NaBrF2 (P63/mmc) (-1.5% uniaxial strain along [0001], other dimensions held) was studied in DFT (r2SCAN) (remark: without LO-TO splitting), where its highest optical phonon frequency at Γ equals 528 1/cm.
tetragonal double perovskite CdO6Sr2W (I4/m, no. 87) (at a pressure of 6 GPa) was studied in r2SCAN+D3(BJ)-ATM (remark: without LO-TO splitting), where its highest optical phonon frequency at Γ equals 875 1/cm. When CdO6Sr2W (P21/c) at ambient pressure is measured, the highest zone-centre phonon is 824 cm⁻¹ (powder, Raman).
I4K2Pb (C2/m, no. 12) was studied in GW (G₀W₀@HSE06), where its calculated band gap equals 4.1 eV.
AgAl2PdTa2 (C2/m, no. 12) (keeping the Ta2CuPdAl2 lattice) was studied in SevenNet-l3i5 (machine-learned potential), where its lowest optical phonon frequency at Γ (imaginary shown as negative) equals 58.86 1/cm.
Within DFT (r2SCAN), Hg4MgSe2Te3 (R3m, no. 160) is found to have a formation energy from the elements of -0.4 eV per atom.
La2TaNbSe8 (C2) (on the lattice of Lu2TaNbSe8) was studied in DFT (r2SCAN), where its lowest optical phonon frequency at Γ (imaginary shown as negative) equals 44.90 1/cm.
Within DFT (LDA), AlCoPtTa (P4mm, no. 99) is found to have a calculated band gap of 0.0 eV.
Within DFT (PBEsol), rock-salt CZr (Fm-3m, no. 225) is found to have a cell volume per atom of 13 Å3/atom. As measured, CZr (Fm-3m) has a volume of 12.98 Å³/atom (298 K, diffraction).
Within hybrid DFT (HSE06), Ge2P3SbZn2 (C2, no. 5) (-3.6% axial strain along [010] at fixed cross-section) is found to have a calculated lowest direct band-gap energy E_dir of 1.417 eV, a strain energy of 10.56 meV/atom and a stress along the uniaxial loading direction (positive for tension) of -4.343 GPa.
NaPbSb (P6_3mc, no. 186) was studied in DFT (PBEsol), where its cell volume per atom equals 32 Å3/atom.
K3ORb3Te2 (Fmm2, no. 42) was studied in DFT (r2SCAN), where its cell volume per atom equals 36 Å3/atom.
Within DFT (r2SCAN), AlGa3P2Sb2 (Cmm2, no. 35) ([001] axis strained uniaxially by +3%) is found to have a calculated lowest direct band-gap energy E_dir of 0.564 eV.
Co6NbTa (Fm-3m, no. 225) ((110)-plane biaxial strain: +2%) was studied in DFT (r2SCAN), where its cell volume per atom equals 12 Å3/atom.
InPSr (P3m1, no. 156) was studied in DFT (PBEsol) (remark: without LO-TO splitting), where its highest optical phonon frequency at Γ equals 244 1/cm.
Within PET-MAD-S 1.6 (machine-learned potential), Ba3CdSrZn (Amm2, no. 38) is found to have a bulk modulus B0 of 15 GPa.
HgO4Zn3 (P-4m2, no. 115) was studied in MACE-MPA-0 (machine-learned potential), where its lowest optical phonon frequency at Γ (imaginary shown as negative) equals 28.60 1/cm.